DFT results

Within r²SCAN, CeRhSb in P63mc is found to have an average volume per atom of 23 A^3/atom. As measured, CeRhSb (Pnma) has a volume of 22.42 Å³/atom (293 K, diffraction). Mo2Te3Se in P3m1 was studied in r2SCAN+rVV10, where its E_f equals -0.4 eV atom⁻¹. CoNiAs2 in Pnnm (no spin) was studied in r²SCAN, where its ρ_calc equals 8.08 g/cc, its cohesive energy equals 4.01 eV atom⁻¹ and its density of states at the Fermi energy equals 0.679 per eV per atom. NaPt2Se3 in P63mc was studied in HSE, where its average volume per atom equals 23 A^3/atom.